{"compound": "Cs₂Pb₂Cl₃IBr₂", "space_group": "Pmm2", "system": "ε_biax = +1% in the (001) plane", "method": "PBEsol0", "calculated lowest direct bandgap [eV]": 2.952}
{"compound": "HfTi₄S₃Se₇", "space_group": "P3m1", "system": "ε_biax = +1.2% in the (0001) plane", "method": "PBE+D3(BJ)", "calculated band gap [eV]": 0.00}
{"compound": "K₄ZnP₂", "space_group": "R3̄m", "method": "GGA-PBEsol", "remark": "without LO-TO splitting", "highest-frequency Γ mode without LO–TO splitting [cm^-1]": 412, "experiment": "highest zone-centre phonon = 415 cm⁻¹ (powder, far-infrared absorption)"}
{"compound": "YLuO₃", "space_group": "P3m1", "system": "ε_biax = -1% in the (0001) plane", "method": "GGA-PBE", "effective mass of electrons [m₀]": 0.48}